Computed values

According to PBEsol, hexagonal Au2CuSn (P-6m2, No. 187) has a volume of 19.5 Å³ per atom.
At the PET-OMat-S (machine-learned potential) level, NbV2WSi8 (Pmmm) shows a lowest optical phonon at the zone centre (negative if imaginary) of 166.5 cm⁻¹.
At the PBEsol level, Sc3InAl2N6 (Cm) shows a lattice constant a of 15.95 Å, a lattice constant b of 3.100 Å, a lattice constant c of 5.389 Å, a density of 5.128 g/cm³, a mean distance to the nearest neighbour of 2.138 Å and a β of the conventional cell of 109.6 °.
According to PBEsol, rhombohedral AlBN2 (R3m, No. 160) has a computed band gap of 3.04 eV.
At the PBE level, tetragonal Hf3NbO8 (P-4m2, No. 115) (remark: doubtful: it includes the strain energy of another functional's geometry) shows a formation energy of -3.12 eV per atom.
At the r2SCAN+rVV10 level, ScSr2TaO6 (Pmm2) shows a computed band gap of 1.80 eV.
At the rVV10 level, monoclinic ZrPtSe2Te2 (P2/m, No. 10) (remark: doubtful: it includes the strain energy of another functional's geometry) shows a formation energy of -0.58 eV per atom.
According to PBEsol, TaAs2 (C2/m) has a shortest distance from Ta to its first shell of neighbours of 2.652 Å and a longest distance from Ta to its first shell of neighbours of 3.373 Å.
According to PBE+U, orthorhombic Cd2SeSO8 (Amm2, No. 38) has a computed smallest direct gap of 2.597 eV.
At the PET-OMAD-S (machine-learned potential) level, Tl2BiSbS4 (C2/m) shows a shear modulus (Hill average) of 22.04 GPa and a Young's modulus (Hill average) of 56.67 GPa.
At the PET-MAD-S 1.6 (machine-learned potential) level, TaNb4N5 (Cm) (-1% uniaxial strain along [001]) shows a volume of 10.8 Å³ per atom.
According to PET-OMat-S (machine-learned potential), gallium nitride (+2% biaxial strain in the (0001) plane) has a volume of 12.1 Å³ per atom. Experimentally, unstrained GaN (P63mc) has a volume of 11.52 Å³/atom (diffraction).
At the PBEsol level, hexagonal ZrSiC2 (P63mc, No. 186) shows a lowest optical phonon at the zone centre (negative if imaginary) of 40.78 cm⁻¹.
At the PBEsol level, MgZn3O4 (P3m1) (-3% uniaxial strain along [0001], other dimensions held) (remark: doubtful) shows a mean electronic relative permittivity of 4.357 and a long-wavelength refractive index (mean over directions) of 2.087.
At the r2SCAN+rVV10 level, GeSb2Te4 (I-4m2) shows a volume of 31.2 Å³ per atom.
At the PET-OMat-S (machine-learned potential) level, cubic tin (Ia-3, No. 206) shows a volume of 32.9 Å³ per atom. Measurements on Sn (I41/amd) find a volume of 27.05 Å³/atom (diffraction).
At the PBEsol level, cubic AlB3As4 (P-43m, No. 215) (-4.5% biaxial strain in the (001) plane, other dimensions held) shows a mean distance to the nearest neighbour of 2.088 Å, a shortest distance from Al to its first shell of neighbours of 2.261 Å and a longest distance from Al to its first shell of neighbours of 2.261 Å.
According to rVV10, rhombohedral Ge2C3 (R-3m, No. 166) has a volume of 11.6 Å³ per atom.
According to PBE, tetragonal Cu2ZnPbS4 (I-4, No. 82) has a density of states within about 0.2 eV of the Fermi level of 0.358 states/eV per atom.
At the rev-vdW-DF2 level, orthorhombic AuBiH4 (Cmmm, No. 65) (at 2 GPa) shows a density of states within about 0.2 eV of the Fermi level of 0.241 states/eV per atom.
At the rev-vdW-DF2 level, Ga2InBN4 (P3m1) shows a density of 6.337 g/cm³, a mean distance to the nearest neighbour of 1.820 Å, a lattice constant a of 3.099 Å, a lattice constant c of 10.11 Å and a mean distance from the In site to its 3 nearest neighbours of 2.075 Å.
At the r2SCAN+rVV10 level, monoclinic TaW3S7Te (Cm, No. 8) (remark: doubtful: it includes the strain energy of another functional's geometry) shows a formation energy of -0.92 eV per atom.
At the PET-MAD-S 1.6 (machine-learned potential) level, orthorhombic PtPdSi2 (Pmn21, No. 31) (+1.5% uniaxial strain along [010]) shows an energy relative to the unstrained cell of 1.477 meV/atom and a uniaxial stress, positive in tension of 2.158 GPa.
According to MACE-MPA-0 (machine-learned potential), hexagonal AuMnP (P-62m, No. 189) has a volume of 16.3 Å³ per atom.